Calculated properties

Calculations on Zr2PtNiGe2 in R3m with MACE-MPA-0 (machine-learned potential) yield a volume per atom of 18.5 A^3/atom.
With DFT (PBEsol), we obtain for monoclinic BaY₂O₃ in C2/m a volume per atom of 15.4 A^3/atom.
Calculations on trigonal MgPb₂S₃ in P3m1 with AM05 yield a volume per atom of 30.0 A^3/atom.
Calculations on tetragonal MoNi₃Zn₂ in P4/mmm with r²SCAN+rVV10 yield a volume per atom of 11.9 A^3/atom.
Calculations on rhombohedral CaYIr₃Rh in R3m with PET-OMAD-S (machine-learned potential) yield a volume per atom of 17.4 A^3/atom.
Calculations on HfSiO4 in P4/nbm with r²SCAN+D3(BJ)-ATM yield a volume per atom of 9.6 A^3/atom. As measured, HfSiO4 (I41/amd) has a volume of 10.73 Å³/atom (diffraction).
With DFT (LDA), we obtain for tetragonal Sc₃InAlN₅ in I4mm a volume per atom of 10.8 A^3/atom.
Calculations on hexagonal TaAl in P-6m2 with vdW-DF yield a volume per atom of 17.7 A^3/atom.